Computed values

compound  space group  system  theory  remark  result  lab value
Fe3Mn  P4/mmm, tetragonal  (110)-plane biaxial strain: +1%  LDA  -  computed energy band gap 0.00 eV  -
ZrSiC2  P3m1, trigonal  -  LDA  -  computed energy band gap 0.71 eV  -
rutile SnO2  P42/mnm, tetragonal  -  r²SCAN  -  G_Hill 98.18 GPa; modulus of elasticity (Hill average) 254.4 GPa; elastic stiffness coefficient c11 254.0 GPa; elastic stiffness coefficient c12 174.6 GPa; elastic stiffness coefficient c13 151.9 GPa  shear modulus = 101.7 GPa, Young's modulus = 263 GPa (298 K), C11 = 261.7 GPa (single crystal), C12 = 177.2 GPa (cassiterite (rutile structure), 298 K), C13 = 155.5 GPa (cassiterite (rutile structure), 298 K)
Bi3Sb2Te5  R-3m, rhombohedral  under uniaxial strain of -1% in the [0001] direction  PBEsol  -  lattice constant a 4.748 Å; c lattice constant 47.52 Å; calculated density 8.101 g cm⁻³; avg. NN distance rNN 3.156 Å; shortest center-to-vertex distance in the Te coordination polyhedron 3.122 Å; distance from tellurium to the furthest atom in its first coordination sphere 3.204 Å  -
zinc-blende CdS  F-43m  +0.75% biaxial strain in the (110) plane  GW (G0W0@PBE)  -  computed direct band gap 1.871 eV  unstrained CdS (sphalerite, F-43m): band gap = 2.42 eV (298 K)
Fe2AlSi  Fm-3m, cubic  -  SCAN  -  volume 10.6 Å^3/atom  -
Ti3NbC4  Pmmm, orthorhombic  -  PBE  doubtful: the k-mesh, or the interpolation on it, may be too coarse  density of states within about 0.2 eV of the Fermi energy 0.242 states/eV per atom  -
WC-type CrC  P-6m2, hexagonal  (0001)-plane biaxial strain: -2%  PBE  -  volume 8.1 Å^3/atom  -